{"formula": "BaIn5", "sg": "P6/mmm", "xc": "DFT (LDA)", "volume [Å^3/atom]": 27.1}
{"formula": "antifluorite Na₂Se", "sg": "Fm3̄m, no. 225", "xc": "DFT (PBEsol)", "volume [Å^3/atom]": 25.8, "experiment": "volume = 26.31 Å³/atom (diffraction)"}